Calculated properties

Formula	Space group	Case	Method	Result	experiment
FeRu	Pm3̄m	-	PET-OMat-S (machine-learned potential)	bulk elastic modulus 183 GPa	-
cubic Cs₃AlF₆	-	-1% uniaxial strain along [111]	RPBE	average electron effective mass 0.45 m_e	-
InCrO₃	R3c	-	vdW-DF2	harmonic mean of the directional hole effective masses 3.018 m_e; largest atomic spin magnetic moment 2.808 μB	InCrO3 (Pnma): ordered moment 2.5 μB (for Cr, at 1.5 K, by neutron diffraction, on a polycrystal)
MgB₂Si₂	Pnnm	-	PBE	E_form 0.19 eV/atom	-